We ran PBE on bct Sn (I4/mmm, tetragonal) (starting from the Immm structure) and found that its crystal density is 7.110 g/cm3, its average nearest-neighbour interatomic distance is 3.317 Å, its unit-cell parameter a is 3.999 Å, its c-axis length is 3.467 Å and its minimum distance from Sn to any other atom is 3.317 Å. In the lab, Sn (I4/mmm) shows a = 3.182, c = 5.831 Å (diffraction). In the lab, Sn (A5, I41/amd) shows a density of 7.3 g/cm³ (298 K). When WMoSe2Te2 (P-6m2, hexagonal) (uniaxially strained by +0.75% along [1-100]) is calculated with rVV10, the average strain perpendicular to the loading direction is -0.163 %. When NaCu2 (Fd-3m, cubic) is calculated with optB88-vdW, the Poisson's ratio (Voigt–Reuss–Hill average) is 0.270, the polycrystalline longitudinal elastic wave velocity vl is 4.675 km s⁻¹, the polycrystalline transverse sound velocity is 2.626 km s⁻¹ and the θD from elastic constants is 348.8 K. When Ga2AlP3 (C222, orthorhombic) (biaxial ε∥ = +1.5%, (010) plane) is calculated with r2SCAN, the theoretical smallest direct gap is 1.893 eV. When Cu2AlGaO4 (P-3m1, trigonal) (biaxially strained by -3% in the (0001) plane, cell otherwise fixed) is calculated with GW (G₀W₀@PBEsol), the theoretical Eg is 2.51 eV. In the lab, unstrained CuAl0.5Ga0.5O2 (alloy, R-3m) shows a band gap of 2.84 eV (optical absorption). When Al2PAs (R3m) (on the lattice of Ga2PAs) is calculated with SevenNet-0 (machine-learned potential), the elastic stiffness c44 is 31.98 GPa, the Poisson's ratio (Voigt–Reuss–Hill average) is 0.299, the polycrystalline longitudinal elastic wave velocity vl is 6.453 km s⁻¹, the polycrystalline transverse sound velocity is 3.457 km s⁻¹ and the θD from elastic constants is 408.9 K. We ran PBE on BaAl2SnO6 (R32, rhombohedral) and found that its electron effective mass is 0.18 m_e. When WAu (Pm-3m) is calculated with PBEsol (remark: without LO-TO splitting), the ω_max(Γ) is 102 cm^-1.